Calculated properties

According to r2SCAN+rVV10, an As-on-S substitution (site 1 of 2) in Cs2 Ni3 S4 in No. 194 (1 out of 16) has an energy of substitution of 1.66 eV.

According to BEEF-vdW, Co2 Fe1 Pt1 in No. 119 has a calculated electronic band gap of 0.00 eV.

According to TM, neutral H in an interstitial position in In2 N7 Sc2 Y3 in No. 160 (42-atom supercell) (remark: doubtful) has a net spin magnetic moment per cell of 0.356 Bohr magnetons and a maximum site-projected spin moment of 0.031 Bohr magnetons.

At the r2SCAN level, BaPdInGa in R3m shows a calculated electronic band gap of 0.00 eV.

At the PBEsol level, L10 CoPt in P4/mmm shows a near-Fermi-level density of states (DOS, window half-width ≈ 0.4 eV) of 1.190 states/eV per atom, a spin polarization ratio near the Fermi energy of -52.64 %, a maximum site-projected spin moment of 1.819 Bohr magnetons and an orbital magnetic moment of the most magnetic element of 0.088 Bohr magnetons. When it is measured, the ordered moment is 1.7 μB (for Co, on a powder).

At the MS0 level, the (10-10) surface of MgCuSb in P63mc (11.2 Å film) (remark: doubtful: it includes the strain energy of another functional's geometry) shows a surface energy of 0.99 J m⁻².

At the revTPSS level, a (100)-oriented surface of Si (silicon) in No. 11 (H-passivated thin film, t = 14.2 Å) shows an electron affinity (EA) of 4.17 eV.

According to HSE06, Ag2 As1 Mn2 S6 (110) in No. 12 (10.1 Å thick) (remark: not the ground state) has a net spin moment of 0.64 μB/atom.

According to PBEsol, Cu1 Rb2 Se4 Ta1 (010) in No. 70 (13.8 Å thick) has an electron affinity (EA) of 2.91 eV.

At the HSE06 level, Y2BiTe in R-3m shows a calculated electronic band gap of 0.00 eV.

At the revTPSS level, Fe4PdPtB4 in P4/m shows a net spin moment of 0.89 μB/atom.

According to r2SCAN+SOC, the (110) surface of LaPtGe3 in P2/m (12.0 Å film) has a work function Φ of 3.73 eV.

At the HSE06 level, In2GeSTe2 in I4mm (remark: doubtful: it includes the strain energy of another functional's geometry) shows a ΔE_f of -0.22 eV atom⁻¹.

At the LDA level, PdCu2Zn3 in P4/mmm shows a calculated electronic band gap of 0.00 eV.

At the r2SCAN+D3(BJ)-ATM level, Sn1 Te4 Y2 (001) in No. 12 (6.8 Å thick) (remark: doubtful: it includes the strain energy of another functional's geometry) shows a surface energy of 1.05 J m⁻².

According to HSE06, a Mn-on-Cu substitution in Cu2ZnSnSe4 (CZTSe) in No. 121 (1 out of 8) (remark: doubtful: the moment doesn't fit the electron count, so bands are partly filled on this k-mesh) has a calculated largest energy gap near the Fermi level of 0.419 eV, a calculated highest occupied to lowest unoccupied eigenvalue gap of 0.000 eV, a net spin magnetic moment per cell of 4.75 Bohr magnetons and a maximum site-projected spin moment of 4.489 Bohr magnetons. As measured, undoped Cu2ZnSnSe4 (kesterite) has a band gap of 1.0 eV (direct).

At the HSEsol level, a neutral Ti vacancy in TiAu4Zn3 in P4/mmm (32-atom cell) shows a near-Fermi-level density of states (DOS, window half-width ≈ 0.4 eV) of 0.383 states/eV per atom.

According to WC, Al2 Pd3 Zn2 (0001) in No. 166 (6.8 Å thick) (remark: doubtful: it includes the strain energy of another functional's geometry) has a surface energy of 1.46 J m⁻².

At the HISS level, Au3 Bi1 Sb1 Sn1 in No. 63 shows a volume per atom of 24.0 Å^3/atom.

According to HSE06, a Ba-on-Ca substitution in Ca1 Pd4 Sn2 Sr1 in No. 187 (1 out of 4) (remark: doubtful: it includes the strain energy of another functional's geometry) has an energy of substitution of 0.37 eV.

According to PBEsol, Y2HfGa2 in P4/mbm has a bulk modulus K of 84 GPa.

According to HSEsol, a Zn-on-Co substitution (site 1 of 4) in Co7 Fe3 in No. 187 (14.3% Zn doping) has a near-Fermi-level density of states (DOS, window half-width ≈ 0.4 eV) of 0.433 states/eV per atom, a spin polarization ratio near the Fermi energy of -50.33 %, a net spin magnetic moment per cell of 20.04 Bohr magnetons and a maximum site-projected spin moment of 3.073 Bohr magnetons.

According to PET-OMAD-S (machine-learned potential), In1 La1 Mg2 Si1 in No. 107 has a ΔE_f of -0.39 eV atom⁻¹.

At the PBEsol level, a neutral Se monovacancy (next to 6 Sc) in Ca1 Sc4 Se5 in No. 12 (pure-element reservoirs, 30-atom supercell) shows a ΔE_f of 3.99 eV.

According to r2SCAN+rVV10, a neutral Sn antisite on the Ni site in Ni3 Sn7 in No. 229 (40-atom supercell) (remark: doubtful) has a near-Fermi-level density of states (DOS, window half-width ≈ 0.4 eV) of 0.446 states/eV per atom.

According to optB86b-vdW, Bi2 Rh3 Se2 in No. 12 has a near-Fermi-level density of states (DOS, window half-width ≈ 0.4 eV) of 0.504 states/eV per atom.

At the LDA level, a neutral Bi antisite on the Ca site (site 2 of 2) in Bi1 Ca8 Sb5 in No. 82 (28-atom supercell) shows a near-Fermi-level density of states (DOS, window half-width ≈ 0.4 eV) of 0.556 states/eV per atom.

According to PBEsol, ordered InP0.75As0.25 (11-20) in No. 156 (8.4 Å thick) has an ionization potential of 5.32 eV.

According to BEEF-vdW, Ga2 In2 S3 Te3 in No. 8 has a strong-absorption onset (α = 10 μm⁻¹) of 1.666 eV, a R at 589 nm of 33.84 %, a n at 589 nm of 3.529, an imaginary part of the refractive index at 589 nm of 0.907 and a n at 193 nm of 1.477.

At the PBEsol level, a (110) film of Al2SbBi (about 9 Å thick, with P for the outermost Bi) shows a ⟨d_NN⟩ of 2.524 Å, a vertical distance between the top and bottom atoms of 7.030 Å and a minimum distance d_min from a substitution site to any atom in the rest of the slab of 2.358 Å.

According to r2SCAN-L, As2 Na1 Pb2 Rb1 in No. 8 has a calculated electronic band gap of 0.46 eV.

According to PET-OMat-S (machine-learned potential), a Fe-on-Cr substitution in Al2 C2 Cr1 Zr3 in No. 156 (1 out of 4) has an energy of substitution of 0.28 eV.